DFT results

Within rev-vdW-DF2, magnetite (Fe3O4) is found to have a formation energy of -1.40 eV/atom. Measurements on it find a formation enthalpy of -1118 kJ/mol (cubic).
Within r2SCAN+D4, ZnY2BaO5 (Pnma, #62) is found to have a formation energy of -3.21 eV/atom.
Within DFT-PBE, orthorhombic Ru2Si3 is found to have a formation energy of -0.62 eV/atom.
B2 TiCo (Pm-3m) was studied in r2SCAN+D3, where its formation energy equals -0.42 eV/atom. As measured, it has a formation enthalpy of -82.6 kJ/mol (298 K, direct synthesis calorimetry).
Within SCAN, ZnCaOS (P63mc, #186) is found to have a formation energy of -2.09 eV/atom.
C15 Zn2Zr (Fd-3m, #227) was studied in r2SCAN+D4, where its formation energy equals -0.37 eV/atom. In experiments on it, the formation enthalpy is -148 kJ/mol (298 K).
Cu2CsI3 (Cmcm, #63) was studied in MS2, where its formation energy equals -0.60 eV/atom.
wurtzite AlN (P63mc) was studied in r2SCAN+D3, where its formation energy equals -1.68 eV/atom. Measurements on it find a formation enthalpy of -318 kJ/mol (298 K, Kubaschewski thermochemical tables).
1T-HfTe2 (P-3m1) was studied in optB86b-vdW, where its formation energy equals -0.82 eV/atom.
CdHgSBr (Cmmm, #65) was studied in r2SCANh, where its formation energy equals -0.37 eV/atom.
C14 Al2Zr was studied in PET-OMat (a learned potential that was trained on PBE), at its own relaxed structure and not DFT's, where its formation energy equals -0.54 eV/atom. In experiments on Al2Zr (P63/mmc), the formation enthalpy is -168.9 kJ/mol, or -0.5835 eV/atom (C14 Laves, MgZn2 type (hP12), 298 K, solution calorimetry in liquid Al).
Within RPBE, Mn7SiO12 (I41/acd, #142) is found to have a formation energy of -1.70 eV/atom. Experiment gives it a formation enthalpy of -4260 kJ/mol (braunite, 298.15 K).